Simulation summary

M05-2X run on MgBeZn2Se4 (No. 121) finished: calculated smallest direct gap = 5.621 eV
r2SCAN+D3(BJ) run on TiTa2WS8 (P2/m) finished: energy of formation = -1.20 eV per atom
GW (G₀W₀@LDA) run on InAl3P4 (No. 38), (100) biaxial strain, ε = -1% finished: calculated band gap = 2.16 eV
GLLB-SC run on beta-SbO2 (C2/c) finished: calculated smallest direct gap = 3.661 eV [observed: SbO2 (Pna21): band gap = 3.26 eV (powder, UV-vis absorption at room temperature)]
r2SCAN+D3(BJ) run on In2Te (Cmcm) finished: calculated band gap = 0.00 eV
MACE-MPA-0 (machine-learned potential) run on TaCo5Al4 (No. 123) finished: volume = 12.1 Å³ per atom
LDA run on VNi3 (P63/mmc) (remark: without LO-TO splitting) finished: top optical phonon = 316 cm⁻¹
r2SCAN+SOC run on HfTi2Zn2Al2 (No. 12) (remark: doubtful: it includes the strain energy of another functional's geometry) finished: energy relative to the Cmmm order = 0.603 meV/atom
EV93 run on HfZr2S3Se3 (No. 146) finished: onset of strong absorption (10 per μm) = 1.730 eV, reflectance at 589 nm = 46.20 %, refractive index at 589 nm = 4.180, extinction coefficient at 589 nm = 2.060, refractive index at 193 nm = 1.551, extinction coefficient at 193 nm = 2.067
rMS-RPBEl run on Mn3GaVSe8 (No. 160) (remark: doubtful) finished: calculated band gap = 0.00 eV
LDA run on marcasite rhodium dinitride, uniaxial strain ε = -0.8% along [010] finished: calculated band gap = 0.00 eV
PET-OMAD-S (machine-learned potential) run on ZrAuSn (P63mc) (remark: without LO-TO splitting) finished: top optical phonon = 184 cm⁻¹
TM run on Mg2Ni2Si3 (No. 12), uniaxial strain ε = -2% along [100] finished: density of states within about 0.2 eV of the Fermi level = 0.295 states/eV per atom
HISS run on BiIn5S2Te7 (No. 8), constrained to the BiSb5S2Te7 lattice finished: calculated smallest direct gap = 0.996 eV
PBEsol run on Pb2MgSeTe2 (No. 139) finished: calculated smallest direct gap = 0.960 eV
PBEsol run on HgMgTe2 (No. 186) finished: lowest optical phonon at the zone centre (negative if imaginary) = 15.31 cm⁻¹